First-principles data

DFT (PBEsol) predicts that Cd₂STe (R3̄m, No. 166) has a mean atomic volume of 23.3 Å3/atom. DFT (PBEsol) gives Sr₃Ag (Pm3̄m, No. 221) a mean atomic volume of 38.1 Å3/atom. LAK gives AuCu₂ (Fd3̄m, No. 227) a D(E) averaged from about 0.2 eV below to about 0.2 eV above EF of 0.306 states/eV per atom. DFT (PBEsol) predicts that hexagonal diamond silicon (+1.5% biaxial strain in the (10-10) plane) has a mean atomic volume of 20.5 Å3/atom. Experimentally, unstrained Si (Fd-3m) has a volume of 20.02 Å³/atom (300 K, diffraction). PBEsol on HSE06 bands + spin-orbit coupling predicts that CdZnSe₂ (P4̄m2, No. 115) has an orientation-averaged electron mobility at 300 K of 752.7 cm2/V·s, an ab-plane electron mobility μe at T = 300 K of 758.2 cm2/V·s, an electron mobility along the c axis at 300 K of 741.8 cm2/V·s, an electron mobility along the stress direction at 300 K of 741.8 cm2/V·s, an average electron mobility perpendicular to the stress at 300 K of 758.2 cm2/V·s and a μp at 300 K (isotropic average) of 69.28 cm2/V·s. PET-OMAD-S (machine-learned potential) gives AlB2-type yttrium diboride (at 4 GPa) a mean atomic volume of 11.5 Å3/atom. Experimentally, YB2 (P6/mmm) at ambient pressure has a volume of 11.98 Å³/atom (diffraction). DFT (r2SCAN) gives TiAgAl2 (P-6m2) (remark: without LO-TO splitting) a top zone-centre optical mode of 334 cm^-1. PET-OMAD-S (machine-learned potential) predicts that rock-salt niobium carbide (at 6 GPa) has a mean atomic volume of 10.8 Å3/atom. When NbC (Fm-3m) at ambient pressure is measured, the volume is 11.16 Å³/atom (diffraction). PET-MAD-S 1.6 (machine-learned potential) predicts that NaAs₃ (R3̄m, No. 166) has a heat of formation of 0.30 eV/atom. DFT (LDA) gives fergusonite yttrium niobate a heat of formation of -3.57 eV/atom. DFT (PBEsol) predicts that AlB2-type hafnium diboride (at 5 GPa) has a ρ(300 K) of 4.4 μΩ-cm. In the lab, HfB2 (hexagonal, P6/mmm) at ambient pressure shows a resistivity of 8.8 μΩ cm (298 K). DFT (PBEsol) predicts that cubic lithium antimonide has a unit-cell edge length a of 6.484 Å, a density of 3.474 g/cm³ and a mean nearest-neighbour (NN) spacing of 2.808 Å. Experiment gives it a = 6.572 Å (powder) and a density of 3.29 g/cm³ (β). r2SCAN+D3(BJ) predicts that Ge₂SiC (P4̄m2, No. 115) has a calculated Eg of 0.00 eV. revPBE predicts that AlBNAs (R3m) (-3% biaxial strain in the (0001) plane) has a mean atomic volume of 12.2 Å3/atom. DFT (PBEsol) gives PtAl₃ (P6̄m2, No. 187) a density of 7.332 g/cm³, a mean nearest-neighbour (NN) spacing of 2.653 Å, a unit-cell edge length a of 2.919 Å, a cell parameter along the c axis of 8.470 Å and an average nearest-neighbor distance at the 12-coordinate Pt site of 2.759 Å. DFT (PBEsol) gives Zr₂HfN₃ (P3̄m1, No. 164) (on the lattice of Zr2TiN3) a phonon-limited in-plane resistivity ρab at 300 K of 9.199 μΩ-cm, a phonon resistivity ρph parallel to c at T = 300 K of 9.638 μΩ-cm, an electron-phonon coupling strength λ of 0.601 and an electron mean free path at 300 K of 7.609 nm. DFT (LDA) gives L11 NiCu an in-plane ρ0 × λ (⊥ c) of 5.890 10⁻¹⁶ Ω m² and a ρ0λ along c of 10.84 10⁻¹⁶ Ω m². DFT (PBEsol) gives stishovite (SiO2) (P42/mnm) a bulk modulus K of 295 GPa. When it is measured, the bulk modulus is 313 GPa (rutile type, single crystal, single-crystal XRD compression). PET-OMAD-S (machine-learned potential) gives TaVN₂ (P6̄m2, No. 187) a mean atomic volume of 9.6 Å3/atom. GW (G0W0 from PBE) gives half-Heusler TiPtSn (F-43m) a calculated Eg^dir of 1.874 eV. DFT (PBEsol) gives barium nitride hydride (Ba₂NH) (R3̄m, No. 166) (-1% biaxial strain in the (0001) plane) a second-order elastic constant C33 of 59.73 GPa, a second-order elastic constant C44 of 19.72 GPa, an energy difference ΔE with respect to the unstrained lattice of 1.411 meV per atom, an average in-plane stress (tensile positive) of -0.878 GPa, a Poisson's ratio νH in the Hill approximation of 0.264 and a polycrystalline longitudinal sound velocity of 3.587 km s⁻¹. PET-OMAD-S (machine-learned potential) predicts that ZnCdTe₂ (P4̄m2, No. 115) has a bulk modulus K of 42 GPa. DFT (PBEsol) predicts that lithium hexafluorophosphate (LiPF₆) (R3̄, No. 148) (remark: without LO-TO splitting) has a top zone-centre optical mode of 799 cm^-1. DFT (r2SCAN) predicts that B11 ZrAg (P4/nmm) has a heat of formation of -0.13 eV/atom.